Calculated properties

crystal & space group & method & average volume per atom [Å^3/atom] & observed \\
\hline
rock-salt ScN & Fm-3m & DFT-r2SCAN & 11.4 & volume 11.46 Å³/atom (diffraction) \\
BaYHf2N4 & R-3m & DFT-r2SCAN & 14.2 & - \\
WB2 & R-3m & DFT-r2SCAN & 9.1 & WB2 (P6/mmm): volume 8.03 Å³/atom (diffraction) \\
Ag3NbS4 & P-43m & r2SCAN+rVV10 & 26.8 & - \\
Co7GeN & F-43m & DFT-r2SCAN & 10.4 & - \\
In4S3 & Pnnm & r2SCAN+rVV10 & 25.3 & - \\
Mg2SnO4 & P4_122 & DFT-r2SCAN & 11.5 & - \\
BaPd4AlSi2 & P4/mmm & DFT-r2SCAN & 19.0 & - \\